Simulation summary

[MACE-MPA-0 (machine-learned potential)] GaInS₂ (R3̄m, #166): bulk modulus B = 52 GPa
[LDA+SOC] La₂Zn₃Cd (P6̄m2, #187) (remark: doubtful: it includes the strain energy of another functional's geometry): energy relative to the composition-weighted average of LaCd₂ and LaZn₂ in their P6/mmm forms = 24.01 meV per atom
[LDA] SrMg₂O₃ (Immm, #71): ΔEf = -3.00 eV per atom
[PBEsol] HgZn₅S₆ (P3m1, #156): ΘD (elastic) = 300.8 K
[rev-vdW-DF2] NaCd₂GaSe₄ (I4̄2m, #121): conduction-band effective mass = 0.11 m_0
[PET-MAD-S 1.6 (machine-learned potential)] Si₄GeSn₃ (Cmm2, #35), +1.5% biaxial strain in the (001) plane: lowest optical phonon frequency at Γ (imaginary shown as negative) = 65.92 1/cm
[BEEF-vdW] Ba₂AuO₂Br (R3̄m, #166): bulk modulus B = 37 GPa
[r²SCAN] K₃TaSeTe₃ (R3m, #160), +1.6% uniaxial strain along [1-100]: total energy per atom referenced to zero strain = -0.147 meV per atom, applied uniaxial stress (σ > 0 for tension) = -0.065 GPa
[PBEsol] YPd2As2 (P-3m1): C33 = 152.3 GPa, C44 = 40.77 GPa, isotropically averaged Drude plasma energy = 4.641 eV, Drude ħω_p (ab-plane component) = 4.664 eV, Drude plasma frequency for light polarized along c = 4.596 eV, direction-averaged ρλ = 13.49 10⁻¹⁶ Ω m²
[r2SCAN+D3(BJ)] In₄Te₂SeS (R3m, #160) (remark: without LO-TO splitting): highest-frequency Γ mode without LO–TO splitting = 236 1/cm
[PET-OMat-S (machine-learned potential)] Ba₂PdCuP₂ (P6̄m2, #187): bulk modulus B = 60 GPa
[SCAN] Na₂ZnSnSeS₃ (Cm, #8): computed minimum direct energy gap = 1.535 eV
[HSE06] KBaOH (P4/nmm): computed minimum direct energy gap = 2.123 eV
[r²SCAN] Pb₂GeSiO₈ (C2/m, #12): lowest optical phonon frequency at Γ (imaginary shown as negative) = 70.31 1/cm
[MACE-MPA-0 (machine-learned potential)] BaMgZn₂ (Fm3̄m, #225): volume = 26.8 Å^3/atom
[r2SCAN+rVV10+SOC] Cu₂ZrTe₃ (C2/m, #12), at 4 GPa: density of electronic states g(E) within roughly 0.4 eV on either side of the Fermi level = 0.118 states/eV per atom
[SCAN+rVV10] YInBr6 (C2): conduction-band effective mass = 0.72 m_0
[HSE06] Mg₂Zn₃CdO₆ (P1, #1): computed bandgap = 2.82 eV
[PET-OMat-S (machine-learned potential)] AuPbBi (P3m1, #156): VRH shear modulus G = 4.81 GPa, Young's modulus (Voigt–Reuss–Hill average) = 13.64 GPa, C11 = 39.65 GPa, C12 = 23.84 GPa, C13 = 22.06 GPa, C33 = 36.46 GPa
[PBEsol] pyrite-type GeO₂: volume = 8.7 Å^3/atom [experimental value: GeO2 (P42/mnm): volume 9.22 Å³/atom (diffraction)]
[r²SCAN] ZrV2C (Cmcm), on the lattice of NbV2C: density of electronic states g(E) within roughly 0.2 eV on either side of the Fermi level = 0.670 states/eV per atom
[HSE06] HfW₅Ga₂ (P4̄m2, #115): ΔEf = 0.05 eV per atom
[PBEsol] InAl₂P₂As (I4̄m2, #119), -1.2% uniaxial strain along [110] (remark: without LO-TO splitting): highest-frequency Γ mode without LO–TO splitting = 421 1/cm
[DD-r2SCANH] AlB3N4 (P-4m2), at 6 GPa: computed minimum direct energy gap = 5.667 eV